{"formula": "NaLi3Zn2I8", "sg": "P-4, No. 81", "xc": "r2SCAN+rVV10", "magnetic moment [μB/atom]": 0.0}
{"formula": "CsNaAc2O4", "sg": "P3m1, No. 156", "xc": "r2SCAN, of the electrons alone, at long wavelengths", "refractive index": 1.903, "birefringence": 0.118}
{"formula": "RhIrO4", "sg": "P2/c, No. 13", "xc": "DFT-r2SCAN", "magnetic moment [μB/atom]": 0.0}
{"formula": "LaRh2Si2", "sg": "I4/mmm", "xc": "DFT-r2SCAN", "volume [Å³/atom]": 18}
{"formula": "ThRhH6", "sg": "F-43m", "xc": "DFT-r2SCAN", "density [g/cm³]": 6.65, "energy above competing phases [meV/atom]": 11, "cohesive energy [eV/atom]": 3.58, "states at Fermi level [per eV per atom]": 0.18}
{"formula": "PmTaO4", "sg": "P2/c", "xc": "DFT-r2SCAN", "remark": "without LO-TO splitting", "highest zone-center phonon [cm-1]": 808}
{"formula": "Pd(NH2)2", "sg": "Immm", "xc": "optB86b-vdW", "volume [Å³/atom]": 9}
{"formula": "Rb4Au3Cl", "sg": "Im-3m, No. 229", "xc": "r2SCAN+rVV10 with independent particles and r2SCAN+rVV10's gap", "electronic permittivity by independent particles": 5.59, "spread of the onset of absorption between polarisations [eV]": 0.00}
{"formula": "LiLa2FeO6", "sg": "R-3", "xc": "DFT-r2SCAN", "density [g/cm³]": 6.46, "energy above competing phases [meV/atom]": -73, "cohesive energy [eV/atom]": 5.89}
{"formula": "full-Heusler Ru2TiGe", "xc": "DFT-r2SCAN", "formation energy [eV/atom]": -0.8}
{"formula": "BiHg2BeF7", "sg": "P-1, No. 2", "xc": "DFT-HSE06", "electronic permittivity": 2.90, "lowest optical vibration at Γ [cm⁻¹]": 25, "highest vibration at Γ, with the longitudinal shift [cm⁻¹]": 859}
{"formula": "Ba2GeI6", "sg": "P-3, No. 147", "xc": "DFT-HSE06", "theoretical least direct gap [eV]": 3.39}
{"formula": "metaarsenous acid", "sg": "P21/c, No. 14", "xc": "r2SCAN+D4", "magnetic moment [μB/atom]": 0.0}
{"formula": "TlSr2NbO6", "sg": "P21/c, No. 14", "xc": "DFT-r2SCAN", "density [g/cm³]": 6.75, "energy above competing phases [meV/atom]": 0, "cohesive energy [eV/atom]": 5.52}
{"formula": "TlCu2Br3", "sg": "Cmcm, No. 63", "xc": "DFT-r2SCAN", "density [g/cm³]": 5.80, "cohesive energy [eV/atom]": 2.87}
{"formula": "CsSeCN", "sg": "P4/nmm", "xc": "DFT-HSE06", "theoretical least direct gap [eV]": 4.67}
{"formula": "Rb2KPOS3", "sg": "Cm, No. 8", "xc": "DFT-HSE06", "theoretical least direct gap [eV]": 4.36}
{"formula": "SrLaO2Br", "sg": "Cmcm, No. 63", "xc": "DFT-HSE06", "magnetic moment [μB/atom]": 0.0}
{"formula": "LiCa2PtN2", "sg": "Pmmm, No. 47", "xc": "r2SCAN+rVV10", "magnetic moment [μB/atom]": 0.0}
{"formula": "zinc aluminum selenide", "sg": "I-4, No. 82", "case": "start: r²SCAN", "xc": "GW (G₀W₀@r2SCAN)", "theoretical band gap [eV]": 3.9, "experimental value": "band gap = 3.52 eV (at 13 K, by optical spectroscopy, on a single crystal)"}
{"formula": "LiYCu2P2", "sg": "P-3m1, No. 164", "xc": "DFT-r2SCAN", "phonon-limited resistivity at 300 K along the best direction in r2SCAN [μΩ cm]": 37.66}
{"formula": "Li2MgHfO4", "sg": "Imm2, No. 44", "xc": "DFT-r2SCAN", "density [g/cm³]": 5.93, "energy above competing phases [meV/atom]": 13, "cohesive energy [eV/atom]": 5.81}
{"formula": "elpasolite Cs2KAlF6", "sg": "Fm-3m", "xc": "r2SCAN+rVV10", "magnetic moment [μB/atom]": 0.0}
{"formula": "YTe2", "sg": "P4/nmm, No. 129", "xc": "r2SCAN+rVV10, for the best-conducting or the mean polarisation", "energy of the lowest plasmon for the best-conducting or the mean polarisation [eV]": 16.40}